Calculated properties

Within HSE06+BSE, AlN (R3m) (-1.6% uniaxial strain along [0001]) is found to have a refractive index at 589 nm with excitons of 2.165. When unstrained AlN (wurtzite, P63mc) is measured, the refractive index is 2.15 (300 K, infrared). Pt2Ta (Cmcm) was studied in PET-OMat-S (machine-learned potential) (remark: doubtful), where its volume equals 16.4 Å³ per atom. In the lab, it shows a volume of 15.90 Å³/atom (diffraction). GeSi5 (Imm2) (+3% [001] uniaxial strain, lateral dimensions fixed) was studied in rMGGAC, where its computed smallest direct gap equals 1.712 eV. Al2S2Se (I41md) was studied in r²SCAN, where its volume equals 24.6 Å³ per atom.